DFT results

crystal; symmetry; case; experimental value; theory; calculated E_gap [eV]
hcp Ag; P63/mmc; relaxed from hcp; Ag (Fm-3m): band gap 0 eV (a metal, no gap); revPBE; 0.00
ordered Sn0.5Si0.5O2; Cmmm; biaxially strained by -3% in the (100) plane; -; HSE06@PBE; 4.54
ordered CuAl0.5Ga0.5O2; P-3m1; -; CuAl0.5Ga0.5O2 (alloy, R-3m): band gap 2.84 eV (optical absorption); B3LYP; 3.35
IrSi2; Fm-3m; -; -; PBEsol; 0.00